First-principles data

DFT-PBE gives CrTiN2 (Pmm2) a calculated band gap of 0.0 eV.
r2SCAN+rVV10 predicts that Cs2CaS2 (R-3m) has a calculated band gap of 1.7 eV.
DFT-HSE06 predicts that AsCuSr (P63/mmc, #194) has a calculated band gap of 0.5 eV.
r2SCAN+U+rVV10 gives Ca2MnO6Sb (P-1, #2) a calculated band gap of 1.1 eV.
DFT-HSE06 predicts that pyrite-type P2Si has a calculated band gap of 0.0 eV. As measured, P2Si (phase not stated) has a band gap of 2.0 eV.
DFT-PBE gives alpha-KNO3 (Pnma, #62) a calculated band gap of 3.2 eV.
rev-vdW-DF2 predicts that ClOTl (Pmmn, #59) has a calculated band gap of 0.6 eV.
DFT-r2SCAN predicts that C4Cd3N8Tl2 (C2/m, #12) has a calculated band gap of 1.9 eV.
DFT-PBE predicts that BeCaF4 (I41/a, #88) has a calculated band gap of 7.9 eV.
DFT-PBE predicts that GaPd3 (I4/mmm, #139) has a calculated band gap of 0.0 eV.
DFT-r2SCAN gives B2HfO6Sr (R-3c, #167) a calculated band gap of 6.0 eV.
DFT-r2SCAN gives spinel Cu2GeO4 (I41/amd) a calculated band gap of 1.6 eV.
DFT-HSE06 gives La3NSn (Pm-3m, #221) a calculated band gap of 0.0 eV.
DFT-HSE06 gives N4Si3 (P2/m, #10) a calculated band gap of 5.0 eV. In the lab, N4Si3 (amorphous) shows a band gap of 5.0 eV (stoichiometric).
DFT-HSE06 gives CdNaRbSe2 (P3m1, #156) a calculated band gap of 1.6 eV.
DFT-r2SCAN gives Li2ZnSnS4 (Pc) a calculated band gap of 2.7 eV. As measured, Li2ZnSnS4 (Pc) has a band gap of 2.87 eV (powder, diffuse reflectance).